Computed values

Within SCAN, chalcostibite CuSbS<sub>2</sub> (Pnma, #62) is found to have an average volume per atom of 20.9 Å³/atom. In the lab, it shows a volume of 20.70 Å³/atom (diffraction).